compound, space group, functional, B0 [GPa], lab value
BaMnSe₃, "C2/c, No. 15", r²SCAN+rVV10, 44, -
AgCuGa2Te2Se2, C2, r²SCAN+rVV10, 59, -
Ti₃VGa₂N₂, "P3m1, No. 156", DFT (r2SCAN), 170, -
KLa₂CuSe₄, "Cmcm, No. 63", r²SCAN+rVV10, 44, -
Cd₃AsI₃, "Pnma, No. 62", r²SCAN+rVV10, 22, -
Ca₂CoSi₂O₇, "P-42₁m, No. 113", r²SCAN+U, 97, -
Li₂CN₂, "I4/mmm, No. 139", r²SCAN+rVV10, 54, -
Mn₅Co₆Al, "Cmmm, No. 65", DFT (r2SCAN), 204, -
Na₂IrF₆, "P-31m, No. 162", DFT (r2SCAN), 49, -
Cs₂Li₃GaO₄, "Ibam, No. 72", DFT (r2SCAN), 52, -
Dy2Ni2Al, Immm, DFT (r2SCAN), 98, -
Tb₂NiGa₄Ge₂, "I4/mmm, No. 139", DFT (r2SCAN), 89, -
Cs₂In₂As₂O, "C2/m, No. 12", r²SCAN+rVV10, 31, -
Sb₄Te₃Se₃, "R3m, No. 160", r²SCAN+rVV10, 33, -
Mn₃Pd₇, "I4/mmm, No. 139", DFT (r2SCAN), 157, -
Ti₃H₂, "Immm, No. 71", DFT (r2SCAN), 126, -
half-Heusler MgPtSb, -, DFT (r2SCAN), 105, -
ZnBeGe₂N₄, "Pc, No. 7", DFT (r2SCAN), 195, -
orthorhombic perovskite BaPbO₃, -, DFT (r2SCAN), 117, -
Nb2VC2, C2/m, DFT (r2SCAN), 235, -
Li2BaP2, I4/mmm, r²SCAN+rVV10, 49, -
B₂O₃-I, -, DFT (r2SCAN), 52, B2O3 (Cmc21): bulk modulus = 169.9 GPa (XRD equation of state)
Mn₂CoGa, "Fm-3m, No. 225", DFT (r2SCAN), 127, -
CON₆, "Pnma, No. 62", r²SCAN+rVV10, 12, -
Ru₂BeGe, "P4/mmm, No. 123", r²SCAN+rVV10, 243, -
CaSc₂F₈, "I-42m, No. 121", DFT (r2SCAN), 86, -
Ca₂BN₂F, "Pnma, No. 62", DFT (r2SCAN), 84, -
Rb₂Ti₄O₉, "C2/m, No. 12", r²SCAN+U, 75, -
Na₂ZrTeO₆, "P2₁/c, No. 14", r²SCAN+rVV10, 133, -
Ni3FeS4, P-43m, DFT (r2SCAN), 54, -
Sr(VO)₂(PO₄)₂, "Fdd2, No. 43", r²SCAN+U, 117, -
K2Al2Sb2O7, P-3m1, DFT (r2SCAN), 52, -